DFT results

Calculations on the (001) surface plane of KTi4O4N2 [P2_1/m] (slab: large) with the study of adsorption in BEEF-vdW (on RPBE's structures) yield a standard deviation σ_BEEF of the binding energy of adsorbed CO of 0.09 eV.

With RPBE, we obtain for the (111) surface plane of scandium iridium boride ScIr3B [Pm-3m] a N adsorption energy (RPBE) of -0.80 eV.

Calculations on the (11-20) surface plane of Ni2Ga3 intermetallic [P-3m1] (treated as non-magnetic) with r2SCAN yield a work function Φ of 4.81 eV.

Calculations on α-NbO2 with r2SCAN yield an average volume per atom of 11.8 A^3/atom. Measurements on it find a volume of 11.68 Å³/atom (diffraction).

Calculations on ZnGaON [Pmn21] with HSE06 yield a ΔH_f of -1.05 eV/atom.

With r2SCAN, we obtain for Zr8In intermetallic [I4/mmm] a shear modulus of 41 GPa and an elastic modulus of 107 GPa.

Calculations on Li6BaHf2Ti6O20 [R-3] with r²SCAN+U yield a ΔH_f of -3.13 eV/atom.

Calculations on the hafnium zirconium tungsten carbide HfZr2WC4 [R-3m] with r2SCAN yield an average volume per atom of 12.1 A^3/atom.

With r2SCAN, we obtain for the potassium titanium niobium nitride KTi2NbN4 [P2_1/m] a net magnetization of 0.00 μB/atom.

With PBEsol, we obtain for NbCoGe [F-43m] an incompressibility of 198 GPa.

Calculations on In2Hf3S6 [P-31m] with r2SCAN yield an average volume per atom of 24.3 A^3/atom.

With r2SCAN, we obtain for the (001) surface plane of inverse spinel NiGa2O4 [Imma] a surface formation energy of 1.59 J m⁻².

Calculations on CaSiN2 [I-42d] with r²SCAN+rVV10 yield a ΔH_f of -1.50 eV/atom.

With vdW-DF3-opt2, we obtain for the thallium lead oxide Tl2Pb2O3 [R-3m] a net magnetization of 0.00 μB/atom.

With r²SCAN+rVV10, we obtain for the copper thallium sulfide Cu3Tl2S2 [I2_13] a density of 7.77 g/cm³, a cohesive energy per atom of 3.54 eV/atom and a density of states at the Fermi level of 0.216 per eV per atom.

With r2SCAN, we obtain for the rubidium copper telluride RbCuTe [Cmcm] an average volume per atom of 36.7 A^3/atom.

Calculations on AlBO3 [Pnma] with r2SCAN yield an incompressibility of 215 GPa. In the lab, AlBO3 (R-3c) shows a bulk modulus of 207.2 GPa (synchrotron powder XRD in a diamond anvil cell at room temperature).

With r2SCAN, we obtain for NaPb8Sn18Te27 [Fm-3m] a net magnetization of 0.00 μB/atom.

Calculations on MgSc4(SH)2S6 [Imm2] with r2SCAN yield a ΔH_f of -1.69 eV/atom.

With r²SCAN+rVV10, we obtain for Hg3CdSn4(BO3)8 [R-3] an energy separation to the next conduction band at the CBM of 1.97 eV, a smallest separation ΔE_min to the next band for near-edge hole states of 0.03 eV, a hole effective mass in the lightest direction of 2.19 m₀, an effective hole mass m_h* along the direction of largest mass of 4.59 m₀, a magnitude of the exchange splitting of the valence band edge of 0.00 eV and an energy separation between the highest and second-highest valence bands at the VBM k-point of 0.05 eV.

Calculations on the strontium tin nitride SrSnN2 [P4/nmm] with r2SCAN yield a ΔH_f of -0.40 eV/atom.

Calculations on the tantalum tungsten oxide Ta2WO8 [Cmcm] with r²SCAN+rVV10 yield a ΔH_f of -2.76 eV/atom.

With RPBE, we obtain for the (001) surface plane of MgNi28In8Ga3N8 [Pm] an O adsorption energy (RPBE) of 0.89 eV, an energy of adsorption of CO (GGA-RPBE) of -1.25 eV and an O adsorption energy minus CO adsorption energy (RPBE) of 2.14 eV.

With r2SCAN, we obtain for the scandium titanium nitride ScTi4N4 [P2/c] an average volume per atom of 10.9 A^3/atom.

Calculations on Al2SbAs [I-42d] with the study of doping limits (r²SCAN, against HSE06's band edges) yield an n-type doping limit below the CBM of -0.32 eV and a p-type dopability limit above the valence band edge of -0.41 eV.

Calculations on CaSiTeO6 [P312] with r²SCAN+rVV10 yield a density of 4.60 g/cm³, a decomposition energy (negative if stable) of -4 meV per atom and a cohesive energy per atom of 5.33 eV/atom.

With r2SCAN, we obtain for Sn4SbTe2 [R3m] a computed VBM–CBM gap of 0.00 eV.

With r2SCAN, we obtain for Cu in an interstitial position in thallium magnesium oxide Tl2MgO4 [P4_122] a partial atomic volume of a single added Cu atom of 19.4 Å³ and a change in total magnetic moment of the cell on adding one Cu atom of 0.00 μ_B.

With PBEsol, we obtain for the (20-21) surface plane of YNi2Zn3 intermetallic [P6/mmm] (treated as non-magnetic) a surface formation energy of 1.61 J m⁻².

With r²SCAN+rVV10, we obtain for VFeSb [F-43m] a ΔH_f of -0.13 eV/atom.

With r2SCAN, we obtain for Zn(OH)F [Cmc2_1] a ΔH_f of -1.78 eV/atom.

With r2SCAN, we obtain for the (301) surface of CaGeN2 [I-42d] a surface formation energy of 1.66 J m⁻².